Computed values

HSE06 run on CaAuBiSe3 [P21/m], (100) surface, 15.1 Å film finished: ionization potential = 5.3 eV
BEEF-vdW run on tetragonal Cu2 La1 O4 [I41/a], neutral Cu vacancy (V_Cu), 28-atom supercell finished: density of states within about 0.4 eV of the Fermi level = 0.276 states/eV per atom, spin polarisation near the Fermi level = 12.76 %, net spin moment of the cell = 0.965 μB, largest spin moment on one atom = 0.322 μB
LDA run on gamma-gallium monoselenide, Cr replacing Se (Cr_Se) (site 1 of 2), 1 out of 14 finished: theoretical widest gap near the Fermi level = 0.349 eV, theoretical gap between filled and empty levels = 0.000 eV [expt.: undoped GaSe (R3m): band gap = 2.0 eV]
PBEsol run on C40 NbSi2 [P6422] finished: density of states within about 0.2 eV of the Fermi level = 0.391 states/eV per atom
SOGGA run on (10-10)-oriented rhombohedral Pb2 S3 Se1 Sn2 surface [R-3m], thickness t = 4.8 Å finished: electron affinity = 4.2 eV
PET-OMat-S (machine-learned potential) run on (100)-oriented monoclinic Fe3 Ir8 surface [C2/m], thickness t = 8.1 Å finished: surface energy = 3.0 J/m²
AM05 run on monoclinic C4 Ta3 Zr1 [C2/m] finished: density of states within about 0.4 eV of the Fermi level = 0.299 states/eV per atom
r2SCAN+rVV10 run on monoclinic F2 O9 Pb2 Ti4 [C2/m], neutral Pb vacancy (V_Pb), 34-atom supercell, elemental reference states finished: defect formation energy = 5.5 eV
r2SCAN run on tetragonal Ge1 Nb1 Ti1 [P4/nmm], Sc replacing Ti (Sc_Ti), 1 out of 8 finished: lattice constant a = 3.663 Å, lattice constant c = 7.392 Å, mean distance from the doped site to its 8 nearest neighbours = 2.672 Å, change in volume per atom = 1.129 %
PBEsol run on Ta3Mo4 [I4/mmm], (101) surface, 9.5 Å film finished: surface energy = 3.7 J/m²
r2SCAN run on Hf3Cu6Ga5 [C2/m], neutral Hf vacancy (12-fold site), 28-atom cell finished: density of states within about 0.4 eV of the Fermi level = 0.412 states/eV per atom
PBEsol run on rhombohedral C1 Ge1 Mn3 [R-3m], Pb replacing Ge (Pb_Ge), 1 out of 7 finished: substitution energy = 1.6 eV
r2SCAN run on (001)-oriented orthorhombic Ga6 Mn5 surface [Immm], thickness t = 17.7 Å finished: work function = 4.4 eV
PBEsol run on orthorhombic Ca1 Mg1 Sb2 [Pmmn] finished: lattice constant a = 4.363 Å, lattice constant b = 4.383 Å, lattice constant c = 11.15 Å
HSE06 run on rhombohedral Br6 K1 Na1 Sr2 [R3], neutral Br vacancy (V_Br) (site 2 of 2), 30-atom supercell finished: mean outward shift of the defect site's first shell of neighbours = -0.117 Å, largest shift of a host atom = 0.265 Å
PBEsol run on tetragonal Ir1 Ti2 V2 [I4/mmm] finished: energy of formation = -0.4 eV per atom